CdMn2ZnTe4 (Cm), +2% biaxial strain in the (001) plane by PBEsol → distance from cadmium to the furthest atom in its first coordination sphere 2.829 Å, strain perpendicular to the (001) plane -2.423 %
VNiCu (Imm2) by vdW-DF-cx → electronic DOS g(E_F) 0.667 states/eV per atom, average electron speed at the Fermi level 3.609 10⁵ m/s
TiReFeNi (P4mm) by LDA (remark: doubtful) → net magnetic moment μ 0.21 μ_B/atom
Pb4C3Ge (P-4m2, tetragonal), (001) in-plane biaxial strain of +1% by r2SCAN → cell parameter a 3.916 Å, length of lattice vector c 11.48 Å, theoretical density 8.841 g/cm^3, nearest-neighbor distance averaged over all atoms 2.387 Å, d_min(Ge–first shell) 2.708 Å, distance from germanium to the furthest atom in its first coordination sphere 2.708 Å
RuNbO4 (Cmmm, orthorhombic), (100) in-plane biaxial strain of +0.8% by PBE → net magnetic moment μ 0.18 μ_B/atom
CdZnNb2S7 (C2) by LDA → calculated minimum vertical band gap 0.624 eV
ordered ZnSe0.5Te0.5 (R3m, rhombohedral) by PBE → Voigt–Reuss–Hill shear modulus 21.61 GPa, Young's modulus (Voigt–Reuss–Hill average) 56.48 GPa, elastic constant C11 81.72 GPa, elastic constant C12 36.11 GPa, elastic constant C13 27.24 GPa
ordered Ta0.5Nb0.5N (P3m1, trigonal) by PET-OMat-S (machine-learned potential) (remark: without LO-TO splitting) → highest phonon wavenumber at q = 0 (without LO–TO splitting) 663 cm-1
wurtzite GaN (P63mc), -1% biaxial strain in the (0001) plane by Stillinger-Weber (force field) → energy relative to the unstrained structure 2.964 meV atom⁻¹, mean biaxial stress (tension positive) -4.169 GPa
ordered VS1.5Se0.5, freestanding sheet by HSEsol → net magnetic moment μ 0.33 μ_B/atom
In5Cl9 (R-3c, rhombohedral), at p = 3 GPa by PET-OMat-S (machine-learned potential) → atomic volume 25.6 Å^3/atom; vs experimental value: In5Cl9 (R-3c) at ambient pressure: volume = 28.01 Å³/atom (diffraction)
ordered HgS0.25Se0.25Te0.5 (P3m1, trigonal) by revPBE → atomic volume 34.0 Å^3/atom
Sn3TeSe5 (P31m, trigonal) by PBEsol (remark: doubtful: the gap is so narrow that the bands may be inverted) → conduction-band effective mass 0.24 m_0
In2CO (R3m, rhombohedral) by PBE → calculated electronic band gap 0.00 eV
ScAlO3 (Cm), -2.4% uniaxial strain along [100], other dimensions held by LAK (remark: doubtful) → harmonic mean of the directional hole effective masses 1.502 m_0
InSe (I4/mcm, tetragonal) by PBEsol → lowest Γ-point phonon frequency excluding acoustic modes (imaginary reported as negative) -35.03 cm-1
Fe2Pt3AuNi2 (Pmm2) by SevenNet-0 (machine-learned potential) → atomic volume 13.8 Å^3/atom
ordered Hf0.75Zr0.25O2 (I-42m, tetragonal), ε_[001] = -3%, uniaxial by HSE06@PBE → calculated electronic band gap 6.09 eV
Sc4GeAlC2 (P-6m2, hexagonal), ε_[0001] = -1.5%, uniaxial by LDA → calculated electronic band gap 0.00 eV
PtIrCu2 (R3m, rhombohedral) by PBEsol → theoretical density 16.24 g/cm^3, nearest-neighbor distance averaged over all atoms 2.556 Å, cell parameter a 2.671 Å, length of lattice vector c 25.53 Å, ⟨d_NN⟩ (Ir site, 12-fold coordination) 2.682 Å
LuScSi2S7 (C2, monoclinic), at p = 8 GPa by PW91 → harmonic mean of the directional hole effective masses 0.558 m_0
Zr2S3Te (Pmn21), -2% biaxial strain in the (010) plane by rev-vdW-DF2 → energy relative to the unstrained structure 9.441 meV atom⁻¹, mean biaxial stress (tension positive) -3.051 GPa
WTiSi2 (Pmm2, orthorhombic), (001) in-plane biaxial strain of +2% by PBE → calculated electronic band gap 0.00 eV
MgSiN2 (P3m1, trigonal), using the MgGeN2 cell parameters by PBE → calculated minimum vertical band gap 0.906 eV; vs experimental value: MgSiN2 (Pna21): smallest direct gap = 6.35 eV (film, optical transmittance)